First-principles data

## Mg3Zn5S7Se (space group P3m1, trigonal)
HSE06@PBE results
calculated VBM–CBM gap: 2.83 eV

## Al7As4Sb3 (space group R3m, rhombohedral), biaxially strained by +1% in the (0001) plane
PBE results
calculated VBM–CBM gap: 0.46 eV
observed: Al7As4Sb3 (alloy, F-43m): band gap = 1.64 eV (film, photocurrent spectrum)

## HfTaNi2 (space group P4/mmm)
PBE results
calculated VBM–CBM gap: 0.00 eV

## WGe2O6 (space group C222, orthorhombic)
PBE results
calculated VBM–CBM gap: 0.00 eV

## Ge2As2Te5 (space group P-3m1, trigonal), biaxially strained by -2% in the (0001) plane
HSE06@PBE results
calculated VBM–CBM gap: 0.36 eV

## CdCl2 (space group R-3m), +2% uniaxial strain along [11-20], other dimensions held
LDA results
calculated VBM–CBM gap: 3.26 eV
observed: unstrained CdCl2 (R-3m): band gap = 6.4 eV (single crystal, near-normal-incidence reflectance)

## NaCuO (space group I4/mmm, tetragonal)
PBEsol results
calculated VBM–CBM gap: 1.28 eV

## α-lithium aluminate
GW (G0W0 from PBEsol) results
calculated VBM–CBM gap: 9.29 eV